Q: What does HSE06 give for monoclinic Au1 Cs5 Se2 [Cm]?
A: The calculated least direct gap is 2.31 eV, the density is 4.17 g/cm³ and the energy above competing phases is 71 meV/atom.

Q: What does HSE06+D3 give for cubic perovskite AgNiF3 [Pm-3m]?
A: The calculated least direct gap is 3.70 eV and the density is 6.04 g/cm³.

Task: estimate the HSE06 result for K2ReF6 [P-3m1].
Answer: calculated least direct gap 4.13 eV

Q: What does r²SCAN+U give for trigonal F6 Mn1 Pd2 [P312]?
A: The calculated least direct gap is 1.37 eV.

Q: What does HSE06 give for Ba2CoSbO6 [P4mm]?
A: The calculated least direct gap is 3.18 eV and the density is 6.87 g/cm³.

Q: What does HSEsol give for Tl2PtCl6 [Fm-3m]?
A: The calculated least direct gap is 2.75 eV, the calculated band gap with spin-orbit coupling is 2.71 eV, the density is 5.89 g/cm³ and the energy above competing phases is -93 meV/atom.
When it is measured, the density is 5.76 g/cm³ (290 K).

Task: estimate the r²SCAN+U result for orthorhombic F7 Fe2 Tl1 [Pmc2_1].
Answer: calculated least direct gap 3.10 eV

Task: estimate the r²SCAN+rVV10 result for Ti2N2IBr [P2/c].
Answer: calculated least direct gap 0.58 eV

Task: estimate the HSE06 result for spinel MgSc2S4.
Answer: calculated least direct gap 2.61 eV
Experiment gives MgSc2S4 (Fd-3m) a band gap of 3.0 eV (powder, 300 K, optical).

Task: estimate the HSE06 result for orthorhombic Ba1 Hf2 Sr1 Te6 [Pmc2_1].
Answer: calculated least direct gap 0.26 eV

Q: What does HSE06 give for Nb2TeSeBr6 [P2]?
A: The calculated least direct gap is 1.74 eV.

Q: What does HSE06+D3 give for orthorhombic Cl1 N1 O1 [Pnma]?
A: The calculated least direct gap is 3.53 eV, the density is 1.69 g/cm³ and the energy above competing phases is 174 meV/atom.